First-principles data

crystal  space group  case  theory  remark  result  experiment
alpha-tin(II) oxide  P4/nmm, #129  biaxially strained by +0.5% in the (001) plane  PBE+D3(BJ)  -  V/N 17.6 Å^3/atom  unstrained SnO (P4/nmm): volume 18.13 Å³/atom (296 K, diffraction)
Ni₂Pt  Immm, #71  uniaxially strained by -3% along [100]  optB86b-vdW  -  net spin moment 0.54 μB/atom  -
α-trisilicon tetranitride  -  biaxially strained by -0.8% in the (101̄0) plane  PBE+D3(BJ)  -  calculated minimum direct band gap 4.563 eV  unstrained Si3N4 (P31c): optical gap 5.6 eV (powder, diffuse reflectance edge)
Ta₂LuYO₈  C2, #5  -  MACE-MPA-0 (machine-learned potential)  -  E_form -3.44 eV/atom  -
AlN (aluminium nitride)  P6₃/mmc, #194  initial space group P63/mmc  MACE-MPA-0 (machine-learned potential)  -  E_form -0.78 eV/atom  AlN (hexagonal, P63mc): formation enthalpy -1.651 eV/atom
CdPbS₂O₆  Pm, #6  (001) in-plane biaxial strain of +1.5%, no out-of-plane cell relaxation  GGA-PBEsol  -  conduction-band effective mass 1.14 m_e  -
BiSn₂PCl₂  -  2D form  r²SCAN+SOC  doubtful  IP 4.58 eV  -
rock-salt HfC  Fm-3m  -  AM05  without LO-TO splitting  highest-frequency Γ mode without LO–TO splitting 457 cm⁻¹  -
Ru3Co2  P-3m1  -  GGA-PBE  -  electronic density of states near the Fermi level (within about 0.2 eV) 1.456 states/eV per atom; spin polarization P close to the Fermi level -30.65 %; largest single-site spin moment (m_max) 1.036 μ_B  -
Al₂GaBSb₄  P3m1, #156  -  GGA-PBE  -  electronic density of states near the Fermi level (within about 0.2 eV) 0.050 states/eV per atom  -
MoVN₂  R3̄m, #166  in the TiMoN₂ lattice  GGA-PBEsol  -  calculated band gap 0.00 eV  -
SnFe₂PbO₆  R3, #146  -  GGA-PBE  -  lattice parameter a 5.460 Å; unit-cell edge length c 14.40 Å; mass per unit volume 7.150 g/cm3; ⟨d_NN⟩ 2.023 Å  -